Simulation summary

crystal, symmetry, experiment, method, volume per atom [Å³/atom]
Na2 O7 Pd1 V2, "C2/c, no. 15", -, r2SCAN+rVV10, 13
ordered ZnHf₀.₅Ti₀.₅N₂, "Cc, no. 9", -, PBEsol, 11
La4RuCI2, P-3m1, -, r2SCAN, 30
As2 O2 S1, "P1, no. 1", -, r2SCAN+rVV10, 19
F3 Mg1 O3 Sn1 V1, "P2₁, no. 4", -, r2SCAN, 11
MoON, P-6m2, -, r2SCAN, 12
N6 Zr5, "C2/m, no. 12", -, r2SCAN, 13
Mg7 N1 Sc2, "P3̄m1, no. 164", -, r2SCAN, 21
Ca3 In1 N1, "Pm3̄m, no. 221", -, r2SCAN, 24
NaZn2InTe4, Pmn21, -, r2SCAN, 33
Bi1 Te5, "Cmcm, no. 63", -, rev-vdW-DF2, 33
O14 V2 W3, "P2₁/m, no. 11", -, r2SCAN+U, 13
Ga1 La2 Li2 Pr4, "I4mm, no. 107", -, r2SCAN, 32
Ac1 Sb1 Te1, "P4/nmm, no. 129", -, r2SCAN+rVV10, 34
CuAl3O2N2, P-3m1, -, r2SCAN+rVV10, 9
La3RuON4, P4/mbm, -, r2SCAN+rVV10, 15
Hf1 Lu2 N3, "P3̄m1, no. 164", -, r2SCAN, 13
Re1 Ta1 Te1, "F4̄3m, no. 216", -, r2SCAN, 20
thallium(I) oxide (Tl₂O), "P3̄m1, no. 164", Tl2O (R-3m): volume = 22.51 Å³/atom (diffraction), r2SCAN, 24
LaCeCuO4, P3m1, -, r2SCAN+U, 16
Al3 Co2 Mn1, "P3̄m1, no. 164", -, r2SCAN, 12
BiCuSn3Te5, P3m1, -, r2SCANh, 31
Ag1 Al1 Se4 Zn2, "I4̄2m, no. 121", -, r2SCAN, 24
selenium dioxide (SeO₂), "R3̄, no. 148", "SeO2 (P42/mbc): volume = 14.65 Å³/atom (173 K, diffraction)", r2SCAN+rVV10, 15
Li5Al3B2Te10, P1, -, B3LYP, 32
rhombohedral germanium telluride, -, GeTe (Fm-3m): volume = 26.81 Å³/atom (diffraction), r2SCAN+rVV10, 27
Y2TaReB8, Pmc21, -, r2SCAN, 11
La3 Mg2 Nb3 O14, "P1, no. 1", -, r2SCAN, 13
Ir1 O9 Ta3, "P6₃22, no. 182", -, r2SCANh, 12
Hf1 Mo6 Nb5, "P3̄m1, no. 164", -, PBEsol, 16
Mn3 Ni5 Sn4, "P3̄m1, no. 164", -, r2SCAN, 15
In3 K2 Na2 O8 Sc1, "R3̄m, no. 166", -, r2SCAN, 13